First-principles data

According to PBEsol, half-Heusler TaFeSb (space group F-43m) (remark: without LO-TO splitting) has a highest zone-center phonon frequency of 278 cm⁻¹.
Experiment gives unstrained SiO2 (P42/mnm) an optical gap of 8.75 eV (single crystal, 290 K, optical absorption threshold). At the WC level, stishovite (silica) (space group P4_2/mnm) (ε_[110] = -2.4%, uniaxial) shows a computed band gap of 5.52 eV.
At the WC level, Co2CuAl (space group P4/mmm) (remark: doubtful) shows a mean Fermi velocity of 1.919 10⁵ m/s.
At the PBEsol level, Cd2AsCl (space group R3m) (-2.4% (0001) biaxial strain) shows an energy relative to the unstrained cell of 11.05 meV/atom and a mean in-plane stress, positive in tension of -2.455 GPa.
At the PBEsol level, Cs2YAsSe (space group P-6m2) shows a lattice constant a of 4.728 Å, a lattice constant c of 11.01 Å, a density of 3.963 g/cm³, a mean distance to the nearest neighbour of 3.112 Å, a shortest distance from As to its first shell of neighbours of 2.730 Å and a longest distance from As to its first shell of neighbours of 2.730 Å.
According to SevenNet-l3i5 (machine-learned potential), LiBiNb2O6 (space group P4/mmm) (remark: doubtful: the cell is unstable against strain in DFT) has an elastic constant C11 of 319.4 GPa, an elastic constant C12 of 91.37 GPa, an elastic constant C13 of 89.08 GPa, an elastic constant C33 of 323.7 GPa and an elastic constant C44 of -2.00 GPa.
At the PBE level, InGaPAs (space group Pmm2) (-0.75% (001) biaxial strain) shows a volume of 24.8 Å³ per atom.
At the BLYP+D3(BJ) level, θ-Al2O3 (space group C2/m) (+1.6% uniaxial strain along [010], other dimensions held) shows a mean electron effective mass of 0.40 electron masses.
According to rev-vdW-DF2, RbSn2AsBr2 (space group P-6m2) has a lowest optical phonon at the zone centre (negative if imaginary) of 40.24 cm⁻¹.
Experiment gives unstrained Cs2AgSbCl6 (Fm-3m) a volume of 30.32 Å³/atom (213 K, diffraction). At the r²SCAN level, elpasolite cesium silver antimony chloride (+1% (110) biaxial strain) shows a volume of 30.9 Å³ per atom.
According to PW91, LuScTa2O8 (space group Cm) (-1% uniaxial strain along [100]) has a mean electron effective mass of 0.96 electron masses.
At the WC level, CaSnZr2O6 (space group Pmm2) (remark: doubtful: it relaxed to a cell whose proportions differ from the given one's by over 8%) shows a volume of 14.1 Å³ per atom.
Measurements on Mo2Se3Te (alloy, P63/mmc) find an optical gap of 1.42 eV (1 layer, photoluminescence peak). At the PBE level, Mo2Se3Te (space group P3m1) (-2.4% (0001) biaxial strain) shows a computed band gap of 0.65 eV.
At the PBE0@PBE level, Zr3GeO8 (space group Immm) (ε_[010] = -1%, uniaxial) shows a computed smallest direct gap of 4.629 eV.
At the PET-MAD-S 1.6 (machine-learned potential) level, Rb2PbSnI6 (space group P4/mmm) (remark: without LO-TO splitting) shows a highest zone-center phonon frequency of 124 cm⁻¹.
At the LDA level, Ge2SiC2 (space group R3m) shows a computed band gap of 0.00 eV.
At the rev-vdW-DF2 level, WSe2 (space group R3m) (on the lattice of WS2) shows an elastic constant C33 of 152.7 GPa and an elastic constant C44 of 48.63 GPa.
In the lab, SnO2 (P42/mnm) shows a volume of 11.92 Å³/atom (diffraction). According to PET-OMat-S (machine-learned potential), SnO2 (space group I4/m) has a volume of 15.7 Å³ per atom.
At the PBEsol level, Ta3NbV2N6 (space group P321) (+1.6% (0001) biaxial strain) shows a strain normal to the (0001) plane of -0.686 %.
At the LDA level, La2AuCoSb4 (space group P-4m2) (+1.5% biaxial strain in the (001) plane) shows a lattice constant a of 4.405 Å, a lattice constant c of 9.991 Å, a density of 8.742 g/cm³, a mean distance to the nearest neighbour of 2.935 Å, a shortest distance from Sb to its first shell of neighbours of 2.686 Å and a longest distance from Sb to its first shell of neighbours of 3.348 Å.
At the PBE level, Pd3Ni3GeSi2 (space group P-6) (-1% biaxial strain in the (0001) plane) shows a density of states within about 0.2 eV of the Fermi level of 0.255 states/eV per atom.
At the r²SCAN level, SnGe2Si5 (space group P3m1) (-0.8% (0001) biaxial strain) shows a volume of 22.0 Å³ per atom.
According to r²SCAN, AgIn (space group C2/m) (-2.4% (001) biaxial strain) has a lowest optical phonon at the zone centre (negative if imaginary) of 57.03 cm⁻¹.
At the PBE level, Ru2Ni (space group P-62m) shows a formation energy of 0.11 eV per atom.
According to PBE, TiVCN (space group R3m) (at the lattice parameters of TiNbCN) has a density of states within about 0.2 eV of the Fermi level of 0.493 states/eV per atom and a mean Fermi velocity of 3.737 10⁵ m/s.
As measured, CuGaO2 (delafossite, R-3m) has a bulk modulus of 202 GPa (powder). According to SevenNet-l3i5 (machine-learned potential), copper gallium oxide (space group P3m1) has a bulk modulus of 114 GPa.
At the rSCAN level, TiWCN (space group P3m1) shows a density of states within about 0.2 eV of the Fermi level of 0.316 states/eV per atom.
At the PBE level, Cd5MnS5Se (space group P3m1) (at 0.5 GPa) (remark: doubtful: the gap is so narrow that the bands may be inverted) shows a hole mass (harmonic mean over directions) of 0.318 m_e.
According to rev-vdW-DF2, marcasite-type ruthenium diantimonide (-1% (001) biaxial strain) has an energy relative to the unstrained cell of 4.177 meV/atom and a mean in-plane stress, positive in tension of -3.032 GPa.
At the RPBE level, In2Al2P3As (space group R3m) (remark: doubtful) shows a mean electron effective mass of 0.12 electron masses.
At the PBE0 level, ScIn2AlO6 (space group R3) (R3 order with 46% unlike pairs) (remark: doubtful: it includes the strain energy of another functional's geometry) shows an energy relative to the R3 order with 42% unlike pairs of 1.084 meV/atom.
At the PBE level, HfNbC2 (space group R-3m) shows a density of 10.35 g/cm³ and a mean distance to the nearest neighbour of 2.268 Å.